Computed values

BiPt16Sb (space group C2/m, no. 12); hybrid DFT (HSE06); cell volume per atom: 15.8 A^3/atom
GeSi13 (space group Cm, no. 8), at 0.5 GPa; PET-OMat-S (machine-learned potential); cell volume per atom: 20.5 A^3/atom
Al5As3PSb (space group Imm2, no. 44), Imm2 configuration, 40% heteroatomic pairs; PBEsol+D3(BJ); cell volume per atom: 22.9 A^3/atom
AsB5P2Sb2 (space group R3m, no. 160), R3m configuration, 25% heteroatomic pairs; DFT (PBEsol); cell volume per atom: 14.5 A^3/atom
InSSb (space group C2/m, no. 12); HSE06+D3(BJ); cell volume per atom: 27.2 A^3/atom
BaMgAg2Al (space group I-4m2), +0.5% uniaxial strain along [110]; DFT (PBEsol); cell volume per atom: 24.2 A^3/atom
FeMoV2 (space group Fm-3m, no. 225); BLYP; cell volume per atom: 13.6 A^3/atom
AuF4Rb (space group P4/mmm, no. 123); DFT (r2SCAN); cell volume per atom: 19.3 A^3/atom [experimental value: AuF4Rb (I4/mcm): volume 18.86 Å³/atom (diffraction)]
ordered HfTe0.25Se0.75 (space group Cc, no. 9), Cc configuration, 38% heteroatomic pairs; DFT (r2SCAN); cell volume per atom: 20.3 A^3/atom
CGd2N2O2 (space group P-3m1, no. 164); DFT (PBEsol); cell volume per atom: 14.2 A^3/atom
Ca2CoCuN2 (space group Pmmm, no. 47); DFT (PBEsol); cell volume per atom: 14.6 A^3/atom
Be3Ge4MgP8 (space group C2, no. 5), (001)-plane biaxial strain: -2.25%; hybrid DFT (HSE06); cell volume per atom: 17.9 A^3/atom